Computed values

compound & symmetry & case & theory & V/N [Å3/atom] & measured \\
\hline
ScHf2Nb & Pmm2 & - & PBE & 22 & - \\
Ni$_4$GeAs$_8$ & I4$_1$/a & - & PBE & 17 & - \\
Cs2SbCl6 & I41/amd & -1.5% biaxial strain in the (100) plane & MACE-MPA-0 (machine-learned potential) & 36 & - \\
ScLuAl2O6 & P-3m1 & - & MACE-MPA-0 (machine-learned potential) & 11 & - \\
L10 ZnPt & - & - & MACE-MPA-0 (machine-learned potential) & 15 & volume 14.40 Å³/atom (diffraction) \\
Sb$_8$Se$_3$Te & P3m1 & -2.4% biaxial strain in the (0001) plane & PBEsol & 27 & - \\
Bi$_6$TeSe$_5$ & P3m1 & -1% biaxial strain in the (0001) plane & PBE+D3(BJ) & 30 & - \\
barium yttrium vanadium oxide (Ba$_2$YV$_3$O$_8$) & Cmmm & - & PBE+U & 14 & - \\
lanthanum scandium hafnium oxide (LaScHf$_2$O$_7$) & C2 & +1.6% uniaxial strain along [010] & CHGNet 0.3.0 (machine-learned potential) & 16 & - \\
cesium tetrachlorochromate(II) & I4/mmm & -1% biaxial strain in the (001) plane & SevenNet-l3i5 (machine-learned potential) & 32 & - \\
RuB4 & Pnnm & at 2 GPa & PBE & 8 & - \\
Pt-Cu-Al compound PtCu$_2$Al$_3$ & P4/mmm & - & PBEsol & 13 & - \\
cobalt platinum nickel silicide (CoPt$_2$NiSi$_4$) & Pm & -3% biaxial strain in the (010) plane & r2SCAN & 13 & - \\
Mn-Fe-Co-Ni compound Mn$_2$FeCo$_3$Ni$_6$ & Pmm2 & +0.8% biaxial strain in the (001) plane & MEAM (force field) & 11 & - \\
HTT lanthanum cuprate & - & +2% uniaxial strain along [001] & PBEsol & 13 & unstrained La2CuO4 (Cmce): volume 13.58 Å³/atom (diffraction) \\
Al$_2$NP & R3m & -3% biaxial strain in the (0001) plane & PBEsol & 14 & - \\